First-principles data

crystal, space group, case, method, result, experimental value
iron sulfarsenide, "P2_1/c, #14", -, "PBEsol+DMFT at 600 K with a fixed double counting, paramagnetic", energy gap from paramagnetic DMFT 0.4 eV; instantaneous local moment from dynamical mean-field theory 1.618 μ_B; DMFT persistent local moment 0.06 μ_B, band gap = 0.78 eV
Sr2Sc2O5, C2/m, -, derived from DFT (r2SCAN), starting DFT (r2SCAN) gap for G0W0 4.14 eV, -
Li4(OH)3Br, "P2_1/m, #11", -, DFT (r2SCAN), volume per atom 11.9 Å3/atom, volume = 12.19 Å³/atom (diffraction)
Y4Ni2Zn3, P2/m, "(100) surface, no spin", DFT (r2SCAN), surface energy γ 1.14 J m-2, -